Computed values

[DFT (r2SCAN)] monoclinic CsPtO2 in C2/m: K0 = 31 GPa
[PBEsol+DMFT at 600 K with a fixed double counting] L12 Ni3Pd in Pm-3m, double counting: fixed, kelvin: 600: magnetic-ion share of the DMFT DOS at the gap edge where that share is smaller (0 if gapless or if a wide band sets the gap) = 0.0 %
[hybrid DFT (HSE06)] tetragonal BaPbMgF6 in I4mm: atomic volume = 14.7 A^3/atom
[DFT (PBE)] orthorhombic SiO2 in Imm2: atomic volume = 23.0 A^3/atom [observed: SiO2 (P3121): volume = 12.58 Å³/atom (diffraction)]
[DFT (PBE)] cubic NaClO3: modulus of elasticity in shear = 12.4 GPa, Young's modulus of elasticity = 32 GPa [observed: shear modulus = 13.8 GPa (cubic, 298 K, Hill average of single-crystal constants, ultrasonic pulse)]
[DFT (r2SCAN)] tetragonal Li17PO7 in I4mm: net spin moment = 0.00 μB per atom
[r²SCAN+D4] RhO2H in P213: net spin moment = 0.00 μB per atom
[r²SCAN+rVV10] trigonal KPd2AlO6 in P-31m: formation energy per atom = -1.49 eV/atom
[DFT (r2SCAN)] Mg2RuSn in F-43m: calculated bandgap energy = 0.00 eV
[DFT (r2SCAN)] CeIrBe in P4/nmm (remark: the magnetic order is undecided): maximum on-site magnetic moment = 0.71 μ_B, spontaneous magnetization = 0.00 T, abs((N_↑ − N_↓)/(N_↑ + N_↓)) at EF = 0.0 %, energy by which FM order is favored over the best competing order = -1 meV per magnetic atom
[r²SCAN+rVV10] orthorhombic Tl2Mg3Se4 in Ibam: atomic volume = 27.5 A^3/atom
[DFT (r2SCAN)] KAuI2 in I4/mcm: calculated bandgap energy = 3.21 eV